Compound, Space group, System, Method, Remark, Theoretical band gap E_g [eV], experiment
CaF2, Fm-3m, -, r²SCAN+D3(BJ), -, 8.09, band gap 12.0 eV (fluorite)
wurtzite BP, -, -, GW (G₀W₀@PBE), -, 1.71, "BP (adamantine, F-43m): band gap 2.0 eV (300 K)"
PbHfO2S, P4/mmm, under an applied pressure of 7.5 GPa, DFT (PBEsol), -, 1.26, -
ordered Sn0.2Si0.8C, I-4m2, "(001) biaxial strain, ε = -0.75%", PBE0, -, 2.57, -
ordered Mg0.75Zn0.25O, Pm-3m, -, GW (G₀W₀@PBE), -, 4.46, -
NbTaCSi, P4/mmm, at the lattice parameters of HfTaCSi, DFT (PBE), -, 0.00, -
Li2BiNbO6, R-3, "(0001) biaxial strain, ε = -1%", r2SCAN meta-GGA, -, 1.58, -
ordered In0.5Ga0.5S0.125Se0.875, Pm, "ε_[010] = -1.2%, uniaxial", r²SCAN+D3(BJ), -, 1.04, -
simple cubic Sb, -, under an applied pressure of 8 GPa, PBE+D3(BJ), -, 0.00, Sb (amorphous) at ambient pressure: band gap 0.1 eV
alpha-Si3N4, -, "ε_[0001] = +1.2%, uniaxial", DFT-LDA, -, 4.58, "unstrained Si3N4 (P31c): optical gap 5.6 eV (powder, diffuse reflectance edge)"
Cs2LiSbCl6, Fm-3m, under an applied pressure of 4 GPa, DFT (PBE), -, 2.89, -
SnC, P63mc, "ε_[1-100] = -2.4%, uniaxial", HSE06@PBE, -, 1.63, -
Ti6ZnSn, P-6m2, "+1% biaxial strain in the (11-20) plane, other dimensions held", r²SCAN+rVV10, -, 0.00, -
ErTlSeTe, R3m, -, DFT (PBE), -, 0.00, -
TiSnS4, Imma, under an applied pressure of 2 GPa, DFT (PBEsol), -, 0.00, -
Hf3GeO8, C2/m, -, PBE0@PBE, -, 4.95, -
SiC, P3m1, "(0001) biaxial strain, ε = +1.5%", TASK, -, 2.37, "unstrained SiC (hexagonal, c = 1.5117 nm, P63mc): band gap 2.86 eV (300 K)"
ScLuO3, P3m1, "+2.4% biaxial strain in the (0001) plane, other dimensions held", HSE06 hybrid DFT, -, 5.28, -
Ba2AlTaO6, P4/mmm, -2% biaxial strain in the (100) plane, HSE06@PBE, -, 2.72, -
PbSi5N8, R-3m, "(0001) biaxial strain, ε = +4.5%", r2SCAN meta-GGA, -, 1.21, -
GeSi5C6, P3m1, -, HSE06@PBE, -, 2.58, -
GeSb2Te4, -, "atomically thin sheet, in-plane ε_xx = ε_yy = -2%", HSE06 hybrid DFT, -, 0.67, -
Pb3SSe2, C2/m, "(001) biaxial strain, ε = +3.6%", DFT-LDA, -, 0.00, -
ordered HgS0.5Te0.5, P3m1, "ε_[0001] = +1%, uniaxial", PW91, -, 0.00, -
Sn3S4Se2, P-3m1, "(0001) biaxial strain, ε = -0.75%", B3LYP, -, 1.85, -
ZnF2, Fm-3m, -, HSE06 hybrid DFT, -, 5.57, ZnF2 (P42/mnm): band gap 7.0 eV
ZrTaSnSe6, P3m1, under an applied pressure of 4 GPa, r2SCAN meta-GGA, -, 0.00, -
Ge4S5Se3, -, "sheet, on the lattice of Sn4S5Se3", HSE06 hybrid DFT, -, 1.06, -
RbC8, Fddd, +2.4% uniaxial strain along [010], revPBE+D3(BJ), -, 0.00, "unstrained RbC8 (Fddd): band gap 0 eV (a metal, no gap)"
Ni3Ag3Sn2, P4mm, under an applied pressure of 10 GPa, DFT-LDA, -, 0.00, -
TiPtS2Se2, P2/m, -, DFT (PBEsol), doubtful: the gap is so narrow that the bands may be crossed or inverted, 0.06, -
Mg2SnPCl3, P4/mmm, -, DFT (PBE), -, 0.00, -